At the r²SCAN level, the point defect Mn(Cr) in Cr3Si (trichromium silicide) (Pm-3n, no. 223) (1-in-24 replacement) shows a lattice parameter along the a axis of 4.469 angstrom, an avg. dopant–NN distance (14 neighbors) of 2.595 angstrom and an atomic volume change ΔΩ/Ω0 of -0.202 %.
According to r²SCAN, the point defect Cu(Bi) (site 2 of 2) in rhombohedral barium bismuthate (R-3, no. 148) (1-in-6 replacement) has a lattice parameter along the a axis of 6.046 angstrom, a lattice parameter c of 14.83 angstrom, an avg. dopant–NN distance (6 neighbors) of 2.083 angstrom and an atomic volume change ΔΩ/Ω0 of -5.582 %.
At the HSE06 level, the point defect Ir(Si) in beta-NaFeO2-type magnesium silicon nitride (1-in-8 replacement) shows a lattice parameter along the a axis of 5.351 angstrom, a lattice constant b of 6.444 angstrom, a lattice parameter c of 5.041 angstrom, an avg. dopant–NN distance (4 neighbors) of 1.965 angstrom and an atomic volume change ΔΩ/Ω0 of 2.771 %.
According to r²SCAN, Ta4IrCo (P4/mcc, no. 124) has a lattice parameter along the a axis of 6.189 angstrom, a lattice parameter c of 5.121 angstrom, a mass density of 16.51 g/cc, a mean NN distance of 2.584 angstrom and a minimum atomic pair distance r_min of 2.560 angstrom.
At the r²SCAN level, the point defect Zn(Pd) in BaPdNiGa (R3m, no. 160) (1-in-8 replacement) shows a lattice parameter along the a axis of 4.316 angstrom, a lattice parameter c of 16.70 angstrom, an avg. dopant–NN distance (6 neighbors) of 2.517 angstrom and an atomic volume change ΔΩ/Ω0 of 0.305 %.
At the PBEsol level, the point defect Ga(Si) in ThCr2Si2-type GdIr2Si2 (1-in-10 replacement) (remark: not the ground state) shows a lattice parameter along the a axis of 4.059 angstrom, a lattice parameter c of 9.975 angstrom, an avg. dopant–NN distance (5 neighbors) of 2.477 angstrom and an atomic volume change ΔΩ/Ω0 of 0.834 %.
At the PBEsol level, the point defect Li(Ge) in WGe2 (tungsten digermanide) (I4/mmm, no. 139) (1-in-18 replacement) shows a lattice parameter along the a axis of 3.290 angstrom, a lattice parameter c of 8.223 angstrom, an avg. dopant–NN distance (10 neighbors) of 2.703 angstrom and an atomic volume change ΔΩ/Ω0 of -0.563 %.
According to rVV10, the point defect Cl(Te) (site 3 of 4) in WMo2VTe8 (Pmm2, no. 25) (1-in-16 replacement) has a lattice parameter along the a axis of 3.582 angstrom, a lattice constant b of 14.05 angstrom, a lattice parameter c of 6.216 angstrom, an avg. dopant–NN distance (3 neighbors) of 2.505 angstrom and an atomic volume change ΔΩ/Ω0 of -1.694 %.
According to r²SCAN, GeSiC2 (Ama2, no. 40) has a lattice parameter along the a axis of 2.661 angstrom, a lattice constant b of 10.12 angstrom, a lattice parameter c of 8.426 angstrom, a mass density of 3.652 g/cc, a mean NN distance of 1.728 angstrom and a minimum atomic pair distance r_min of 1.445 angstrom.
According to r²SCAN, LaGe (P21/m) has a lattice parameter along the a axis of 4.627 angstrom, a lattice constant b of 4.127 angstrom, a lattice parameter c of 6.129 angstrom, a mass density of 6.481 g/cc, a mean NN distance of 2.943 angstrom and an average distance from Ge to its 2 nearest neighbors of 2.711 angstrom.
According to r²SCAN, the point defect Au(Pd) (site 5 of 7) in Pd13Ag3 (Amm2, no. 38) (1-in-26 replacement) has a lattice parameter along the a axis of 7.860 angstrom, a lattice constant b of 7.971 angstrom, a lattice parameter c of 7.871 angstrom, an avg. dopant–NN distance (12 neighbors) of 2.807 angstrom and an atomic volume change ΔΩ/Ω0 of 0.532 %.
According to r²SCAN, Ta3Nb5P8 (Amm2, no. 38) has a lattice parameter along the a axis of 3.334 angstrom, a lattice constant b of 6.664 angstrom and a lattice parameter c of 22.88 angstrom.
At the r²SCAN level, Ag7Al (I4/mmm, no. 139) shows a lattice parameter along the a axis of 4.095 angstrom, a lattice parameter c of 16.19 angstrom, a mass density of 9.569 g/cc, a mean NN distance of 2.858 angstrom and a minimum atomic pair distance r_min of 2.846 angstrom.
According to r²SCAN, Zr2AuC (P63/mmc) has a lattice parameter along the a axis of 3.347 angstrom and a lattice parameter c of 14.01 angstrom.
At the r²SCAN level, the point defect P(C) in hafnium lead carbide MAX phase (1-in-8 replacement) shows a lattice parameter along the a axis of 3.406 angstrom, a lattice parameter c of 14.60 angstrom, an avg. dopant–NN distance (6 neighbors) of 2.461 angstrom and an atomic volume change ΔΩ/Ω0 of 2.305 %.
At the PBEsol level, Hg substituting for Cu in CuAs3O8 (C2/m) (1 in 4) shows a lattice parameter along the a axis of 8.155 angstrom.
According to r²SCAN+D3(BJ), the point defect N(S) (next to 2 Mo and 1 Nb) in NbMo3S3Se5 (Cm, no. 8) (1-in-6 replacement) has a lattice parameter along the a axis of 26.18 angstrom, a lattice constant b of 3.284 angstrom, a lattice parameter c of 5.664 angstrom, an avg. dopant–NN distance (3 neighbors) of 1.984 angstrom and an atomic volume change ΔΩ/Ω0 of 0.035 %.
At the r²SCAN level, Ga substituting for In in MnAu5In (P4/mmm) (1 in 4) shows a lattice parameter along the a axis of 4.043 angstrom, a lattice parameter c of 8.062 angstrom, an avg. dopant–NN distance (8 neighbors) of 2.756 angstrom and an atomic volume change ΔΩ/Ω0 of -1.340 %.
According to r²SCAN, SnGe2Si2 (Imm2) has a lattice parameter along the a axis of 4.064 angstrom, a lattice constant b of 4.067 angstrom and a lattice parameter c of 28.91 angstrom.
According to r²SCAN, Ba3Au4Cu2 (C2/m, no. 12) has a lattice parameter along the a axis of 11.87 angstrom, a lattice constant b of 4.643 angstrom, a lattice parameter c of 9.170 angstrom, a mass density of 9.014 g/cc, a mean NN distance of 2.853 angstrom and a conventional-cell β of 104.6 °.
Measurements on SrPt4P6 (C2/c) find a = 8.252 Å (X-ray diffraction, on the paper's own axes). At the r²SCAN level, SrPt4P6 (C2/c, no. 15) shows a lattice parameter along the a axis of 8.297 angstrom, a lattice constant b of 8.018 angstrom and a lattice parameter c of 11.50 angstrom.
At the HSE06 level, MgY2Te4 (C2/m, no. 12) shows a lattice parameter along the a axis of 15.78 angstrom, a lattice constant b of 4.315 angstrom, a lattice parameter c of 7.547 angstrom, a mass density of 5.224 g/cc, a mean NN distance of 2.975 angstrom and a conventional-cell β of 118.1 °.
Experiment gives RhO2 (P42/mnm) a density of 7.2 g/cm³. According to r²SCAN, pyrite-type rhodium dioxide has a lattice parameter along the a axis of 4.835 angstrom, a mass density of 7.925 g/cc, a mean NN distance of 1.981 angstrom and a minimum atomic pair distance r_min of 1.981 angstrom.
At the r²SCAN level, the point defect Sn(Bi) (site 1 of 2) in LiIrBi2O6 (R3, no. 146) (1-in-8 replacement) shows a lattice parameter along the a axis of 5.553 angstrom, a lattice parameter c of 14.20 angstrom, an avg. dopant–NN distance (6 neighbors) of 2.122 angstrom and an atomic volume change ΔΩ/Ω0 of 0.156 %.